Q: What does rigid-ion Morse (force field) give for SrZrO3 (strontium zirconate) (No. 99) (remark: doubtful)?
A: The atomic volume is 14 Å^3/atom.
In the lab, SrZrO3 (Pnma) shows a volume of 13.79 Å³/atom (diffraction).

Q: What does DFT-PBEsol give for BGaP2 (No. 156) (remark: without LO-TO splitting)?
A: The highest-frequency Γ mode without LO–TO splitting is 707 cm-1.

Q: What does DFT-PBE give for HfN2Zr (No. 187)?
A: The N(E) within ~0.2 eV of EF is 0.281 states/eV per atom.

Q: What does DFT-PBE give for wurtzite zinc selenide (No. 186) (+0.75% biaxial strain in the (0001) plane)?
A: The atomic volume is 25 Å^3/atom.
Experimentally, unstrained ZnSe (P63mc) has a volume of 22.39 Å³/atom (diffraction).

Task: estimate the DFT-PBE result for L12 ScGa3 (Pm-3m).
Answer: density ρ 6.035 g/cm^3, average nearest-neighbour interatomic distance 2.913 Å, a 4.120 Å and average nearest-neighbor distance at the 12-coordinate Ga site 2.913 Å
Experiment gives it a = 4.092 Å (cubic AuCu3-type, powder X-ray diffraction).

Q: What does DFT (LDA) give for Mo2V2S7Se (Pm) (-3% uniaxial strain along [001], other dimensions held)?
A: The N(E) within ~0.4 eV of EF is 0.405 states/eV per atom, the maximum local spin moment is 0.000 μ_B and the spin polarisation near the Fermi level is -15.29 %.

Task: estimate the DFT-PBEsol result for CrKSe2 (No. 160) (on the lattice of KTiSe2).
Answer: net magnetization 0.8 Bohr magnetons per atom
As measured, unstrained CrKSe2 (R-3m) has a saturation moment per atom of 0.6825 μB (in a saturating field, 2 K, vibrating-sample magnetometry).

Q: What does DFT-PBE give for MoN2Ti (No. 123)?
A: The atomic volume is 10 Å^3/atom.

Task: estimate the GFN1-xTB (tight binding) result for C2GeSi (No. 187) (-0.75% biaxial strain in the (10-10) plane) (remark: without LO-TO splitting).
Answer: highest-frequency Γ mode without LO–TO splitting 894 cm-1

Task: estimate the PET-OMat-S (machine-learned potential) result for Cu6InBi (Pmm2).
Answer: Hill shear modulus 33.19 GPa and polycrystalline Young's modulus (Hill) 88.64 GPa

Q: What does DFT-r2SCAN give for β-silicon nitride?
A: The atomic volume is 10 Å^3/atom.
In experiments on it, the volume is 10.39 Å³/atom (150 K, diffraction).

Task: estimate the rev-vdW-DF2 result for Al2ClP (No. 187).
Answer: formation energy per atom -0.4 eV per atom

Q: What does DFT-PBEsol give for LiMgN (lithium magnesium nitride) (No. 62) (-4.5% biaxial strain in the (100) plane, other dimensions held)?
A: The E(ε) − E(0) is 37.83 meV per atom and the average of the two in-plane principal stresses (tension taken as positive) is -13.99 GPa.

Q: What does DFT-PBE give for GeO6Si2 (No. 21) (+1% uniaxial strain along [010])?
A: The E(ε) − E(0) is 0.337 meV per atom and the uniaxial stress (tension positive) is 0.820 GPa.

Q: What does PBE+U give for FeHgMnO4 (No. 7)?
A: The a is 3.020 Å, the lattice constant b is 5.733 Å, the lattice constant c is 9.910 Å and the lattice parameter β (conventional cell) is 90.90 °.

Task: estimate the DFT-PBE result for Pb2BiNbO6 (Amm2) (remark: doubtful).
Answer: effective mass of electrons 0.64 m0

Task: estimate the PBE+D3(BJ) result for Zn2AsI (R3m) (remark: without LO-TO splitting).
Answer: highest-frequency Γ mode without LO–TO splitting 261 cm-1

Q: What does DFT-PBE give for SrHCl (strontium hydride chloride) (No. 194) (remark: doubtful)?
A: The hole eff. mass (directional harmonic avg.) is 0.847 m0.

Task: estimate the HSE06@PBE result for cubic double perovskite BYNO (+0.75% biaxial strain in the (110) plane).
Answer: calculated lowest direct band-gap energy E_dir 4.758 eV
In experiments on unstrained Ba2YNbO6 (Fm-3m), the band gap is 3.8 eV (powder, diffuse reflectance).

Task: estimate the PBE+D3(BJ) result for Bi2O2Se (bismuth oxyselenide) (No. 139).
Answer: atomic volume 19 Å^3/atom
When it is measured, the volume is 18.49 Å³/atom (diffraction).

Task: estimate the PBE+D3(BJ) result for Al4TeSe2S (P3) (+2% biaxial strain in the (0001) plane).
Answer: atomic volume 26 Å^3/atom

Q: What does DFT-PBEsol give for GeTa (No. 194)?
A: The lowest zone-centre optic mode frequency (negative when imaginary) is 35.68 cm-1.

Q: What does DFT-PBEsol give for AsHg2I (No. 160) (+1.6% biaxial strain in the (0001) plane)?
A: The N(E) within ~0.2 eV of EF is 0.087 states/eV per atom, the E(ε) − E(0) is 4.399 meV per atom and the average of the two in-plane principal stresses (tension taken as positive) is 1.288 GPa.

Task: estimate the TPSS result for a sheet of BiSbSe3.
Answer: E_vac − E_CBM 5.0 eV

Q: What does DFT-PBEsol give for Ag3VO4 (silver orthovanadate) (No. 15) (-2.25% biaxial strain in the (001) plane, other dimensions held)?
A: The effective mass of electrons is 1.14 m0.

Task: estimate the DFT-r2SCAN result for HfSe8TiZr2 (No. 111) (remark: doubtful: it includes the strain energy of another functional's geometry).
Answer: formation energy per atom -1.2 eV per atom

Q: What does DFT-PBEsol give for CsInS2 (No. 122)?
A: The effective mass of electrons is 0.35 m0.

Q: What does rigid-ion Morse (force field) give for GeO8SiSn2 (No. 35) (+1.5% biaxial strain in the (010) plane) (remark: without LO-TO splitting)?
A: The highest-frequency Γ mode without LO–TO splitting is 927 cm-1.

Task: estimate the DFT-PBE result for xenotime-type scandium phosphate (+2% biaxial strain in the (001) plane).
Answer: atomic volume 11 Å^3/atom
Experiment gives unstrained ScPO4 (I41/amd) a volume of 10.43 Å³/atom (diffraction).

Task: estimate the DFT-PBEsol result for Li2TaNbO6 (I4mm).
Answer: a 5.521 Å, lattice constant c 8.071 Å, density ρ 5.181 g/cm^3, average nearest-neighbour interatomic distance 1.930 Å, d_min(Li–first shell) 2.090 Å and longest Li–X distance (X = first-shell neighbor) 2.090 Å

Task: estimate the DFT-PBE result for CoNiO2 (R-3m) (-1.2% biaxial strain in the (0001) plane).
Answer: atomic volume 9 Å^3/atom

Q: What does DFT-PBEsol give for CGeSi2 (No. 156)?
A: The N(E) within ~0.2 eV of EF is 0.194 states/eV per atom.